Simulation summary

[PET-OMAD-S (machine-learned potential)] LiFe2ZnAs2 [Pmma], +2% biaxial strain in the (001) plane, other dimensions held: E_strain = 7.230 meV atom⁻¹, average in-plane stress (tensile positive) = 3.951 GPa
[GGA-PBEsol] MgCd₂ZnS₄ [P3m1, No. 156], +0.5% biaxial strain in the (0001) plane: ε_s = 8.8
[r²SCAN+rVV10] Ga₂SbCl [P-6m2, No. 187]: density of states N(E) averaged over approximately E_F ± 0.2 eV = 0.227 states/eV per atom
[SevenNet-l3i5 (machine-learned potential)] CdIn₂SiO₆ [P-6m2, No. 187] (remark: without LO-TO splitting): top zone-centre optical mode = 1014 cm⁻¹
[DFT-LDA] GdRh [Pm-3m], at 4 GPa: spin polarization around the Fermi energy = -7.13 %, highest spin moment of any atom = 6.944 μ_B
[r²SCAN] Ti₂Si₃C₃Sn₂ [R3m, No. 160] (remark: doubtful: it includes the strain energy of another functional's geometry): ΔE_f = 0.31 eV/atom
[GFN1-xTB (tight binding)] BN [P-6m2], -1.6% biaxial strain in the (0001) plane: atomic volume = 9.0 Å^3/atom [experiment: unstrained BN (F-43m): volume 5.91 Å³/atom (diffraction)]
[GGA-PBEsol] magnesite (MgCO3) [R-3c]: lattice constant a = 4.650 Å, cell length c = 14.93 Å, volumetric mass density = 3.004 g/cm³, average nearest-neighbor distance ⟨d_NN⟩ = 1.453 Å [experiment: a = 4.633, c = 15.018 Å (powder XRD), density 3 g/cm³ (magnesite, specific gravity)]
[PBEsol+D3(BJ)] zinc-blende AlAs [F-43m]: atomic volume = 22.6 Å^3/atom [experiment: volume 22.67 Å³/atom (diffraction)]
[r²SCAN] V₂Ta₃C₅ [C2/m, No. 12]: ΔE_f = -0.64 eV/atom
[HSE06@PBE] Ca₂PbZrO₆ [Fm-3m, No. 225]: computed VBM–CBM gap = 4.57 eV
[PET-OMat-S+D3(BJ) (machine-learned potential)] BPO4 [P21], at 15 GPa: H − H(P3121) = 75.13 meV atom⁻¹
[GGA-PBEsol] AgCuO [Cmme, No. 67], at 5 GPa: wavenumber of the lowest-lying optical phonon at the Brillouin zone centre (negative if imaginary) = 19.02 cm⁻¹
[DFT-LDA] TaNbN₂ [Imm2, No. 44]: density of states N(E) averaged over approximately E_F ± 0.4 eV = 0.100 states/eV per atom
[PET-OMAD-S (machine-learned potential)] PbMgSeTe [P3m1, No. 156]: C11 = 42.40 GPa, C12 = 21.74 GPa, C13 = 18.41 GPa, C33 = 46.71 GPa, C44 = -16.73 GPa
[PBE+D3(BJ)] Mo₃ReS₇Se [P3m1, No. 156], +2% biaxial strain in the (0001) plane: strain perpendicular to the (0001) plane = -0.756 %
[GGA-PBE] SbGaSe₂Te, nanosheet: density of states N(E) averaged over approximately E_F ± 0.2 eV = 0.314 states/eV per atom
[GFN1-xTB (tight binding)] Ge7Si3 [R3m]: B_0 = 73 GPa
[MACE-MPA-0 (machine-learned potential)] SiGe [P3m1, No. 156] (remark: without LO-TO splitting): top zone-centre optical mode = 405 cm⁻¹ [experiment: Si0.5Ge0.5 (diamond-type random alloy, Fd-3m): highest zone-centre phonon 490 cm⁻¹ (film, 300 K, Raman scattering)]
[revPBE] InCuO [Aem2, No. 39]: atomic volume = 18.5 Å^3/atom
[PET-OMAD-S (machine-learned potential)] Hg₂GeSe₄ [Aem2, No. 39]: ΔE_f = -0.19 eV/atom
[vdW-DF-C09] L12 ScPt3 [Pm-3m]: density of states N(E) averaged over approximately E_F ± 0.2 eV = 0.670 states/eV per atom, ⟨v_F⟩ = 3.998 10⁵ m/s
[GGA-PBE] wurtzite AlP [P63mc], -1% biaxial strain in the (0001) plane: E_strain = 2.408 meV atom⁻¹, average in-plane stress (tensile positive) = -1.863 GPa
[GGA-PBE] Mn₂PI [Cm, No. 8], -1% uniaxial strain along [100]: magnetic moment = 0.00 Bohr magnetons per atom
[GGA-PBEsol] ZrGe₂SiO₈ [C2, No. 5], +1.5% biaxial strain in the (001) plane: computed direct band gap = 4.428 eV
[GGA-PBE] MgAl₂O₄ [R3m, No. 160]: lattice constant a = 5.748 Å, cell length c = 14.20 Å, volumetric mass density = 3.490 g/cm³, average nearest-neighbor distance ⟨d_NN⟩ = 1.880 Å, shortest O–neighbor distance in the first coordination shell = 1.834 Å, distance from oxygen to the furthest atom in its first coordination sphere = 2.064 Å [experiment: MgAl2O4 (spinel, Fd-3m): density 3.55 g/cm³ (given as specific gravity)]
[GGA-PBEsol] PdTe₂, nanosheet: wavenumber of the lowest-lying optical phonon at the Brillouin zone centre (negative if imaginary) = 63.68 cm⁻¹
[SevenNet-l3i5 (machine-learned potential)] VMoN₂ [P-3m1, No. 164], +1% uniaxial strain along [0001]: atomic volume = 9.5 Å^3/atom
[GGA-PBE] MgSc₂C₂ [P-6m2, No. 187]: lattice constant a = 3.646 Å, cell length c = 6.838 Å, volumetric mass density = 2.917 g/cm³, average nearest-neighbor distance ⟨d_NN⟩ = 2.200 Å, shortest Sc–neighbor distance in the first coordination shell = 2.170 Å, distance from scandium to the furthest atom in its first coordination sphere = 2.497 Å
[GGA-PBE] BaPbTiSnO₆ [P4₂/mmc, No. 131]: total-energy difference E − E(ordered F-43m) = 1.183 meV atom⁻¹
[DFT-LDA] ScInAlN₃ [P3m1, No. 156], -0.75% biaxial strain in the (10-10) plane: hole effective mass (harmonic mean over directions) = 0.698 m0, E_strain = 1.827 meV atom⁻¹, average in-plane stress (tensile positive) = -3.561 GPa
[r²SCAN] ScInZr₂N₄ [Cmmm, No. 65]: density of states N(E) averaged over approximately E_F ± 0.2 eV = 0.228 states/eV per atom